First-principles data

[WC] InGa4PBi4 (R3m): D(E) averaged from about 0.2 eV below to about 0.2 eV above E_F = 0.140 states/eV per atom
[SG4] ordered CdS0.2Se0.6Te0.2 (Imm2): electron effective mass = 0.06 mₑ
[BLYP+D3] lime (calcium oxide): volume = 14 Å³ per atom [experimental value: volume = 13.91 Å³/atom (diffraction)]
[SevenNet-0 (machine-learned potential)] In2ScN3 (P-3m1), -1.5% (0001) biaxial strain: volume = 12 Å³ per atom